Calculated properties

At the PBE0@PBE level, PtS4Zr (No. 10) (uniaxially strained by +1% along [001]) shows a theoretical lowest direct band-gap energy E_dir of 2.182 eV.
At the PBE0 level, zinc-blende BP (F-43m) shows a theoretical lowest direct band-gap energy E_dir of 5.050 eV. In experiments on BP (F-43m), the smallest direct gap is 4.25 eV (film, photo- and electroreflectance).
According to r2SCANh, O6SnSr2Ti (No. 87) has a theoretical lowest direct band-gap energy E_dir of 4.678 eV.
At the GLLB-SC level, Ge3Hf3N8 (P-6) shows a theoretical lowest direct band-gap energy E_dir of 3.067 eV.
According to GW (G0W0 from PBE), Cu2GaO4Sc (No. 164) has a theoretical lowest direct band-gap energy E_dir of 2.588 eV.
According to GW (G0W0 from LDA), wurtzite beryllium telluride (ε_biax = -1.2% in the (0001) plane) has a theoretical lowest direct band-gap energy E_dir of 3.877 eV. Experiment gives unstrained BeTe (F-43m) a smallest direct gap of 4.1 eV (298 K).
At the DFT-PBEsol level, HLaO (No. 70) shows a theoretical lowest direct band-gap energy E_dir of 2.170 eV.
At the HSE06@PBE level, AlGaIn2N4 (No. 7) (ε_biax = +1.6% in the (001) plane) shows a theoretical lowest direct band-gap energy E_dir of 1.801 eV.
According to PBE0@PBE, Ga5InN6 (No. 8) has a theoretical lowest direct band-gap energy E_dir of 3.103 eV.
According to DFT-PBEsol, LaBa2TaO6 (C2/m) has a theoretical lowest direct band-gap energy E_dir of 3.731 eV.
According to vdW-DF-C09, orthorhombic GeS (Pnma) has a theoretical lowest direct band-gap energy E_dir of 1.057 eV. Measurements on it find a smallest direct gap of 1.6 eV (single crystal, room-temperature absorption).
At the HSE06@PBE level, a sheet of Bi2Ga2As3Br3 (on the lattice of Bi2In2As3Br3) shows a theoretical lowest direct band-gap energy E_dir of 1.248 eV.
According to revPBE, AlC2V (No. 160) has a theoretical lowest direct band-gap energy E_dir of 1.433 eV.
At the DFT-r2SCAN level, CdS3Zn2 (No. 186) shows a theoretical lowest direct band-gap energy E_dir of 2.040 eV.
According to HSE03, LiOH (anhydrous lithium hydroxide) (No. 160) has a theoretical lowest direct band-gap energy E_dir of 6.446 eV.
At the rSCAN level, Al4GaN6Y (No. 8) shows a theoretical lowest direct band-gap energy E_dir of 3.551 eV.
According to HSE06@PBE, SeBr (diselenium dibromide) (No. 41) (ε_biax = +0.8% in the (010) plane) has a theoretical lowest direct band-gap energy E_dir of 2.185 eV.
At the DFT-PBE level, GeN8Si5 (No. 6) (ε_biax = +3% in the (001) plane) shows a theoretical lowest direct band-gap energy E_dir of 3.713 eV.
At the HSE06@PBE level, SSeZn2 (No. 156) ((0001) plane strained biaxially by +2%, remaining dimensions unchanged) shows a theoretical lowest direct band-gap energy E_dir of 2.447 eV.
At the HSE06@PBE level, ZnSiS3 (R3c) shows a theoretical lowest direct band-gap energy E_dir of 1.251 eV.
At the DFT-HSE06 level, zincblende tin monocarbide (No. 216) (under 12 GPa) shows a theoretical lowest direct band-gap energy E_dir of 1.977 eV.
At the non-SCC DFTB (tight binding) level, w-BN (P63mc) (+0.8% biaxial strain in the (10-10) plane) shows a theoretical lowest direct band-gap energy E_dir of 8.601 eV. Measurements on BN (hexagonal (layered), P63/mmc) find a smallest direct gap of 6.42 eV (film, 300 K, photocurrent excitation spectroscopy).
At the DFT (LDA) level, CdMgO6Sn2 (No. 146) shows a theoretical lowest direct band-gap energy E_dir of 1.948 eV.
At the HSE06@PBE level, AlB2N3 (No. 186) ((0001) plane strained biaxially by +1%, remaining dimensions unchanged) shows a theoretical lowest direct band-gap energy E_dir of 6.633 eV.